First-principles data

Calculations on Li3CuO2 (Ibam) with PBEsol, at 300 K with vibrations yield a finite-temperature volume V at room temperature (DFT-PBEsol, vibrations included) of 9.37 Å³/atom.

Calculations on LiLaB2O5 (C222_1) with PBEsol, at 300 K with vibrations yield a finite-temperature volume V at room temperature (DFT-PBEsol, vibrations included) of 11.13 Å³/atom.

With PBEsol, at 300 K with vibrations, we obtain for Cs6HgBiF2 (Fm-3m) a finite-temperature volume V at room temperature (DFT-PBEsol, vibrations included) of 41.96 Å³/atom.

Calculations on hexagonal elpasolite Cs2NaAlF6 with PBEsol, at 300 K with vibrations yield a finite-temperature volume V at room temperature (DFT-PBEsol, vibrations included) of 16.81 Å³/atom. In experiments on it, the volume is 16.42 Å³/atom (diffraction).

With PBEsol, at 300 K with vibrations, we obtain for GdCrB4 (Cmmm) a finite-temperature volume V at room temperature (DFT-PBEsol, vibrations included) of 9.76 Å³/atom.

With PBEsol, at 300 K with vibrations, we obtain for Sc2FeRh4SiB2 (P4/mbm) a finite-temperature volume V at room temperature (DFT-PBEsol, vibrations included) of 12.27 Å³/atom.

Calculations on AgIO3 (P2_12_12_1) with PBEsol, at 300 K with vibrations yield a finite-temperature volume V at room temperature (DFT-PBEsol, vibrations included) of 15.47 Å³/atom. Measurements on AgIO3 (Pca21) find a volume of 15.94 Å³/atom (diffraction).

Calculations on V2GaC MAX phase with PBEsol, at 300 K with vibrations yield a finite-temperature volume V at room temperature (DFT-PBEsol, vibrations included) of 11.70 Å³/atom.